First-principles data

Ca2MgSbBi (Cmc21) was studied in DFT-r2SCAN, where its lattice constant a equals 4.689 Å, its lattice constant b equals 17.62 Å, its lattice constant c equals 7.412 Å, its density equals 4.719 g/cm³ and its mean distance to the nearest neighbour equals 3.009 Å.
tetragonal Ag1 Al1 Hg2 Te4 (I-42m) (at 6 GPa) was studied in DFT-HSE06, where its change in volume equals -10.21 %.
monoclinic ordered In0.5Ga0.5S0.75Se0.25 (Cm) (+2% biaxial strain in the (100) plane) was studied in r²SCAN+D3(BJ), where its lowest optical phonon at the zone centre (negative if imaginary) equals 53.91 cm⁻¹.
Within r²SCAN+D3(BJ)-ATM, hexagonal Br1 Fr3 O1 (P63/mmc) (remark: doubtful) is found to have a hole mass (harmonic mean over directions) of 1.968 m_e.
Within r²SCAN-L, rhombohedral ordered Ga0.75Al1.25AsBi (R3m) (remark: doubtful: it includes the strain energy of another functional's geometry) is found to have an energy of formation of -0.18 eV/atom.
orthorhombic Ge1 Ti5 (Cmmm) (on the lattice of Ti5Sn) was studied in DFT (LDA), where its density of states within about 0.2 eV of the Fermi level equals 1.323 states/eV per atom.
monoclinic Al1 Cu1 Se3 Zn1 (Cm) was studied in DFT (LDA), where its mean electron mass equals 0.10 m_e.
Within DFT-HSE06, cubic Fe4 Hf1 Pd1 (F-43m) is found to have a bulk modulus of 146 GPa.
rhombohedral Al5 As4 In2 P3 (R3m) (-4.5% uniaxial strain along [0001], other dimensions held) was studied in DFT-r2SCAN, where its static permittivity equals 10.4.
stannite Cu2CdSnS4 (I-42m) (-1.2% uniaxial strain along [001]) was studied in PET-OMAD-S (machine-learned potential), where its volume equals 20.6 Å³/atom.
orthorhombic Bi2 O5 Zr1 (Cmc21) was studied in DFT-r2SCAN, where its energy of formation equals -2.09 eV/atom.
TiAg2Au (Fmmm) was studied in DFT-HSE06 (remark: doubtful: the cell and its end members may not have kept one structure), where its energy of mixing from TiAu3 and TiAg3 in the I4/mmm structure equals -79.22 meV/atom.
monoclinic Ca2 La1 Nb1 O6 (C2/m) was studied in DFT-r2SCAN, where its volume equals 14.3 Å³/atom.
Within DFT-r2SCAN, tetragonal Ge2 La1 Pd1 Zn1 (I-4m2) (+2% biaxial strain in the (110) plane) is found to have a volume of 19.8 Å³/atom.
Experiment gives Ag1 Ga1 Se4 Si1 (orthorhombic) a band gap of 2.33 eV (300 K). tetragonal Ag1 Ga1 Se4 Si1 (I-4) was studied in DFT-r2SCAN, where its calculated band gap equals 2.13 eV.
cubic Ba2 O6 Ru1 Sc1 (Fm-3m) was studied in PBEsol+DMFT (remark: not the ground state), where its largest lasting moment of a d shell in the paramagnet equals 2.310 μB and its largest instantaneous moment of a d shell equals 2.634 μB.
orthorhombic Br4 K1 Pd1 Rb1 (Pmmm) was studied in DFT-PBEsol, where its lowest optical phonon at the zone centre (negative if imaginary) equals 49.80 cm⁻¹.
WAs2 (P6422) was studied in PET-OMat-S (machine-learned potential), where its lowest optical phonon at the zone centre (negative if imaginary) equals -77.71 cm⁻¹.
Within TPSS, ScTiP (P4/nmm) is found to have an energy of formation of -1.21 eV/atom.
tetragonal Al1 Ga1 N1 P1 (I-4m2) was studied in DFT-HSE06, where its volume equals 12.8 Å³/atom.
alpha-CdSO4 (Pmn21) was studied in DFT-PBEsol, where its calculated band gap equals 3.22 eV.
orthorhombic B2 Co1 Ir2 Sc1 (Cccm) was studied in r²SCAN+SOC, where its density of states within about 0.4 eV of the Fermi level equals 0.406 states/eV per atom.
In the lab, unstrained CsPbBr3 (Pnma) shows a volume of 39.83 Å³/atom (diffraction). orthorhombic CsPbBr3 (Pnma) (+1.2% uniaxial strain along [100]) was studied in PET-OMAD-S+D3(BJ) (machine-learned potential), where its volume equals 34.4 Å³/atom.
Ta4As3P5 (P1) was studied in DFT-r2SCAN, where its volume equals 16.7 Å³/atom.